crystal & symmetry & experiment & method & result \\
\hline
wurtz-stannite AgCd$_{2}$GaS$_{4}$ & - & band gap 2.28 eV (single crystal, 297 K, optical absorption edge) & HSE06 hybrid DFT & calculated E$_{g}$ 2.22 eV \\
Y$_{2}$Fe$_{14}$B & P4$_{2}$/mnm, no. 136 & Debye temperature 429 K (298 K) & DFT (PBE) & longitudinal wave velocity v$_{l}$ 5.76 km/s; speed of sound (shear) 3.19 km/s; Debye temp. 446 K \\
Ruddlesden-Popper Ba$_{2}$ZrS$_{4}$ & - & a = 4.854, c = 15.911 Å (single crystal, 100 K, single-crystal X-ray diffraction) & vdW-DF3-opt2 & unit cell dimension a 4.946 Å; unit-cell edge length c 15.694 Å \\
tetragonal BaC$_{2}$ & - & formation enthalpy -0.256 eV/atom (298 K) & PBE0 & formation energy 0.00 eV atom⁻¹ \\
AlN & F-43m, no. 216 & a = 4.373 Å (zincblende) & OFR2 & unit cell dimension a 4.380 Å \\
Hg2SO4 & P2/c & formation enthalpy -743.1 kJ/mol (monoclinic, 298 K) & DFT-LDA & formation energy -1.18 eV atom⁻¹ \\
HfGeO$_{4}$ & I4$_{1}$/a, no. 88 & volume 10.34 Å³/atom (diffraction) & r2SCAN0 & average volume per atom 10.2 Å³/atom \\
HoNiSb & F-43m & a = 6.262 Å (MgAgAs type (half-Heusler)) & vdW-DF-cx & unit cell dimension a 6.255 Å \\